First-principles data

With DFT-PBE, we obtain for trigonal ordered Ta₀.₅Nb₀.₅C [No. 150] a density of states N(E) averaged over approximately EF ± 0.4 eV of 0.562 states/eV per atom.
Calculations on a sheet of TaS2 (two layers, turned 180°, S over a hollow) with PBE+D3(BJ) yield a cell parameter a of 3.305 angstrom, an average nearest-neighbour interatomic distance of 2.468 angstrom, an out-of-plane distance between the outermost atoms of 9.028 angstrom and a vertical separation of the two layer centers of 5.888 angstrom.
With DFT-PBE, we obtain for Fe4Co2AgAu [Pmmm] (2 + 2 superlattice) a mass density of 10.10 g/cm3, an average nearest-neighbour interatomic distance of 2.478 angstrom, a cell parameter a of 2.752 angstrom, a unit cell dimension b of 3.475 angstrom, a c of 22.22 angstrom and a mean bond length at the Ag site for 12-fold coordination of 2.753 angstrom.
With revPBE, we obtain for monoclinic RuPtNi₂Ge₄ [No. 6] a density of states N(E) averaged over approximately EF ± 0.4 eV of 0.408 states/eV per atom.
When LiTaO3 (R3c) is measured, the volume is 10.56 Å³/atom (diffraction). Calculations on LiTaO3 [R-3c] with DFT-PBEsol yield a volume of 10.6 Å3/atom.
Calculations on a sheet of Y2Te2Se (two layers, parallel, Te over Y) with revPBE+D3(BJ)-ATM yield an E_vac − E_VBM of 5.56 eV.
With PBE+D3(BJ), we obtain for a 2D form of BiSbSeTe₂ (two monolayers stacked with a 180° twist, tellurium above selenium) a cell parameter a of 4.211 angstrom, an average nearest-neighbour interatomic distance of 3.007 angstrom, an out-of-plane distance between the outermost atoms of 17.22 angstrom and a vertical separation of the two layer centers of 10.05 angstrom.
Calculations on SnPbSi2CGe3 [Pmm2] (1 + 1 superlattice) with DFT-PBEsol yield an E_f of 0.33 eV atom⁻¹.